Computed values

| formula | space group | system | measured | theory | remark | result |
|---|---|---|---|---|---|---|
| MoNiAg2Al6 | Amm2, no. 38 | - | - | BEEF-vdW | - | density of states within about 0.2 eV of the Fermi level 0.332 states/eV per atom |
| LiAg2SbSe4 | I-4, no. 82 | - | - | r²SCAN0 | - | volume 26.5 Å³ per atom |
| Ti4BC | Imma, no. 74 | - | - | r²SCAN | - | longest distance from Ti to its first shell of neighbours 2.175 Å |
| CrPt6Au | P4/mmm, no. 123 | spin-paired calculation | - | mBEEF | doubtful: it includes the strain energy of another functional's geometry | energy relative to the ferromagnetic start 979.8 meV per Cr atom |
| Pd5AuBi | P4/mmm, no. 123 | - | - | HSE06 | doubtful: it includes the strain energy of another functional's geometry | formation energy -0.25 eV per atom |
| GaNbO4 | C2/m, no. 12 | - | GaNbO4 (C2): volume = 12.59 Å³/atom (diffraction) | PET-OMat-S (machine-learned potential) | - | volume 13.0 Å³ per atom |
| Cs2NaFeBr6 | Fm-3m, no. 225 | - | - | mBEEF | not the ground state; doubtful | electron effective mass 4.31 electron masses |
| ordered Ge2.5Si2.5C | Cm, no. 8 | - | - | PET-OMat-S (machine-learned potential) | - | elastic Debye temperature 455.9 K |
| ordered Sr0.75Ca0.25MgO2 | Pm, no. 6 | - | - | GGA-PBEsol | - | volume 12.8 Å³ per atom |
| RuPt4NiSi4 | Amm2 | +1% uniaxial strain along [100] | - | HSE06 | - | density of states within about 0.2 eV of the Fermi level 0.352 states/eV per atom |
| Cu2MgGeS2Se2 | C2 | - | - | TASK | - | hole mass (harmonic mean over directions) 0.594 m_e |
| Ag2HfSO6 | Fm-3m, no. 225 | under 2.5 GPa pressure | - | r²SCAN | - | electron effective mass 0.33 electron masses |
| Mg2HgC3N6 | C2/m, no. 12 | - | - | HSE06 | - | computed band gap 2.67 eV |
| HfZrTi2S4Se4 | C2/m | at 2 GPa | - | HISS | - | computed smallest direct gap 0.689 eV |
| TaLi5Zn4 | P4/mmm, no. 123 | - | - | vdW-DF-cx | doubtful | density of states within about 0.2 eV of the Fermi level 0.465 states/eV per atom |
| Cu2HgSnS4 | Aem2, no. 39 | - | - | r²SCAN | - | density of states within about 0.4 eV of the Fermi level 0.188 states/eV per atom; energy relative to the I-42m order 67.79 meV/atom |
| ordered SnS0.25Se1.5Te0.25 | P3m1, no. 156 | +4.5% uniaxial deformation along [11-20] | - | r²SCAN+D3(BJ) | - | mean transverse strain -1.416 % |
| LaReIn5 | P4/mmm, no. 123 | - | - | TM | - | density of states within about 0.2 eV of the Fermi level 0.515 states/eV per atom |
| SnGe2S4Te2 | Cm, no. 8 | in the Ti2SnS4Te2 lattice | - | LDA | - | density of states within about 0.2 eV of the Fermi level 0.290 states/eV per atom |
| NpRu2 | Fd-3m, no. 227 | - | - | rVV10 | doubtful | magnetic moment 0.85 μB per atom |
| Ag2SiTe3 | Imm2 | -1.5% uniaxial strain along [100] | - | SCAN+rVV10 | - | computed band gap 0.00 eV |
| ordered Hf0.5Ti0.5Zr2Sn2 | P4/m, no. 83 | - | - | HSE06 | - | formation energy -0.52 eV per atom |
| Zr3S3Se2Te | Cm | -3% biaxial strain in the (001) plane | - | r²SCAN+D3(BJ) | - | density of states within about 0.2 eV of the Fermi level 0.143 states/eV per atom; energy relative to the unstrained cell 20.43 meV/atom; mean in-plane stress, positive in tension -4.161 GPa |
| Sc5Pt4Hg | P4/mmm | - | - | MACE-MPA-0 (machine-learned potential) | - | volume 18.7 Å³ per atom |